KTiSe2(11-20) surface (space group R3m, no. 160), 3.7 Å thick film by GGA-PBEsol => maximum atom-resolved spin moment 0.753 Bohr magnetons
CoNiO3 (space group R3c, no. 161) by GGA-PBE => maximum atom-resolved spin moment 0.782 Bohr magnetons, energy of mixing ΔE_mix (reference states: Ni2O3 and Co2O3, both in space group R-3c) -6.523 meV atom⁻¹
HfVO4 (space group P21, no. 4) by HSE => maximum atom-resolved spin moment 0.829 Bohr magnetons
Ge3Si3N8 (space group Pm), neutral Ge vacancy (site 1 of 3), 28-atom cell by GGA-PBEsol (remark: doubtful) => maximum atom-resolved spin moment 0.391 Bohr magnetons
CrBr2 (space group C2/m, no. 12), two-dimensional (2D) nanosheet, 1-layer by PBE+D3(BJ) (remark: not the ground state) => maximum atom-resolved spin moment 3.481 Bohr magnetons
LiMnO2 (space group P2/c, no. 13) by mBJ => maximum atom-resolved spin moment 3.563 Bohr magnetons; vs lab value: LiMnO2 (Pmmn): ordered moment = 3.69 μB (for Mn, at 11 K, by neutron diffraction, on a powder)
Hf2GeSiO8 (space group I-4, no. 82), neutral hafnium vacancy (site 2 of 2), cell size N_atoms = 24 by GGA-PBEsol => maximum atom-resolved spin moment 0.684 Bohr magnetons
Mo4GaS8 (space group F-43m, no. 216) by r²SCAN => maximum atom-resolved spin moment 0.167 Bohr magnetons
cubic double perovskite Ba2CaOsO6 by HSE => maximum atom-resolved spin moment 1.500 Bohr magnetons
Tl2VCS (space group P-6m2, no. 187) by HSE => maximum atom-resolved spin moment 1.179 Bohr magnetons
MnSe2O6 (space group P21/c) by WC => maximum atom-resolved spin moment 2.672 Bohr magnetons
Cd3CoSe4 (space group Amm2, no. 38) by RPBE => maximum atom-resolved spin moment 2.267 Bohr magnetons
CsCl-type HfCo(110) surface, 6.7 Å thick film by GGA-PBE (remark: doubtful) => maximum atom-resolved spin moment 0.001 Bohr magnetons
Hf3ZrO8 (space group Pmm2, no. 25), vanadium dopant on a hafnium site (site 1 of 2), on 1 of 6 sublattice sites by SCAN => maximum atom-resolved spin moment 0.960 Bohr magnetons
BaFe2P2O8(100) surface (space group P-1, no. 2), 4.0 Å thick film by vdW-DF-C09 => maximum atom-resolved spin moment 3.550 Bohr magnetons
B2 CoTi by GGA-PBE => maximum atom-resolved spin moment 0.001 Bohr magnetons
Al2SeS (space group P-6m2, no. 187), neutral aluminum on the selenium site, cell size N_atoms = 32 by r2SCAN+D3(BJ) => maximum atom-resolved spin moment 0.066 Bohr magnetons
H4NF (space group P63mc), neutral H vacancy (site 2 of 2), 36-atom cell by r²SCAN (remark: doubtful) => maximum atom-resolved spin moment 0.676 Bohr magnetons
Ti3CrN4 (space group P4/mmm, no. 123) by HSE => maximum atom-resolved spin moment 2.846 Bohr magnetons
NaYS2 (space group R-3m, no. 166), neutral yttrium vacancy, cell size N_atoms = 28 by r²SCAN => maximum atom-resolved spin moment 0.268 Bohr magnetons
CrSiTe3 (space group R-3, no. 148) by GGA-PBE => maximum atom-resolved spin moment 2.822 Bohr magnetons; vs lab value: ordered moment = 2.86 μB (layered rhombohedral, single crystal, for Cr, 2 K, dc magnetization)
MnSb2F12, two-dimensional (2D) nanosheet by r²SCAN => maximum atom-resolved spin moment 4.257 Bohr magnetons
HgMnO3 (space group Pm-3m, no. 221) by PBEsol+U => maximum atom-resolved spin moment 3.007 Bohr magnetons
NiO8ICl (space group R3), sheet, 1 layer by LDA => maximum atom-resolved spin moment 1.528 Bohr magnetons
B2 FeCo (space group Pm-3m, no. 221) by revPBE => maximum atom-resolved spin moment 2.821 Bohr magnetons; vs lab value: ordered moment = 2.9 μB (for Fe)
KMnS2(001) surface (space group C2/c, no. 15), 7.3 Å thick film by GGA-PBE => maximum atom-resolved spin moment 2.712 Bohr magnetons
LaNdO3 (space group P3m1, no. 156) by HSE => maximum atom-resolved spin moment 2.810 Bohr magnetons
skutterudite EuOs4Sb12 by GGA-PBE => maximum atom-resolved spin moment 6.804 Bohr magnetons
Eu3Zn6As5P (space group P31m, no. 157) by GGA-PBEsol => maximum atom-resolved spin moment 6.714 Bohr magnetons, energy of mixing ΔE_mix (reference states: EuZn2P2 and EuZn2As2, both in space group P-3m1) 2.006 meV atom⁻¹
tetrataenite (NiFe), neutral interstitial carbon atom, biaxially strained by -4.5% in the (001) plane, cell of 32 atoms by GGA-PBEsol (remark: doubtful) => maximum atom-resolved spin moment 2.368 Bohr magnetons
Ba2MnCoO6 (space group P-3m1, no. 164) by HSE (remark: doubtful: the run may have ended in a false, metastable or unconverged electronic or spin state) => maximum atom-resolved spin moment 2.909 Bohr magnetons
Pd (space group Fm-3m), Co substituting for Pd, 1 in 27 by GGA-PBEsol => maximum atom-resolved spin moment 2.214 Bohr magnetons